compound; symmetry; expt.; functional; result
tetragonal KTaWO₆; No. 76; -; r2SCAN; "density 5.92 g/cm³; energy above competing phases 10 meV/atom; cohesive energy 6.44 eV/atom"
InPS4; I-4; -; PBE; net magnetic moment 0.0 μB/atom
orthorhombic Ba₃Fe₈Ge₃As₅; No. 38; -; r2SCAN; formation energy -0.4 eV/atom
RaBa3Nb2O9; P3; -; PBEsol; volume 17 Å³/atom
orthorhombic Be₄SiN₄; No. 25; -; r2SCAN; "density 3.00 g/cm³; energy above competing phases 60 meV/atom; cohesive energy 5.57 eV/atom"
tetragonal KBaGaTe₅; No. 140; -; r2SCAN+rVV10; "Debye mean of the sound speeds 1.90 km/s; highest sound speed in any direction 3.48 km/s; lowest sound speed in any direction 1.49 km/s; acoustic impedance of a polycrystal 16.4 MRayl; least lattice thermal conductivity at 300 K by Cahill's model 0.34 W/(m K)"
tetragonal Pd₆CuAl; No. 123; -; r2SCAN; formation energy -0.3 eV/atom
tetragonal Zn₂BeCrN₄; No. 82; -; r2SCAN; "density 5.10 g/cm³; energy above competing phases 55 meV/atom; cohesive energy 4.13 eV/atom"
orthorhombic Pr₄Al₃Si₅; No. 25; -; r2SCAN; "shear modulus 55 GPa; Young's modulus 137 GPa"
tetragonal GdRuPO; No. 129; -; r2SCAN; "shear modulus 54 GPa; Young's modulus 140 GPa"
monoclinic NaFe₃O₅; No. 9; -; PBE; "density 3.51 g/cm³; energy above competing phases 13 meV/atom; cohesive energy 4.87 eV/atom"
orthorhombic Mn₂CoSb; No. 63; -; r2SCAN; formation energy -0.1 eV/atom
Ac2NiPdO6; R-3; -; r2SCAN+U; net magnetic moment 0.0 μB/atom
BaBeAsH; P3m1; -; PBE; "density 4.98 g/cm³; energy above competing phases -99 meV/atom; cohesive energy 3.40 eV/atom"
monoclinic YMn₃O₆; No. 12; -; r2SCAN; volume 12 Å³/atom
tetragonal Cs₂Ag₂TiS₄; No. 132; volume = 27.35 Å³/atom (153 K, diffraction); PBE; volume 29 Å³/atom
rhombohedral La₈Te₃I₈; No. 166; -; r2SCAN; volume 41 Å³/atom
hexagonal Mn₂Ni₃Ge₃; No. 193; -; r2SCAN; volume 14 Å³/atom
rhombohedral ScSn₂NbO₆; No. 160; -; PBEsol; formation energy -2.3 eV/atom
hexagonal Ti₅Ga₃; No. 193; -; PBE; "density 5.59 g/cm³; energy above competing phases 13 meV/atom; cohesive energy 4.70 eV/atom; states at Fermi level 1.21 per eV per atom"
monoclinic Tl₂AgCuTe₂; No. 11; -; HSE06; theoretical least direct gap 1.25 eV
triclinic PbSbF₇; No. 2; -; r2SCAN+rVV10; net magnetic moment 0.0 μB/atom
hexagonal Li₂CdGe; No. 194; -; r2SCAN; volume 18 Å³/atom
ZrNb2B6; P6/mmm; -; r2SCAN; volume 10 Å³/atom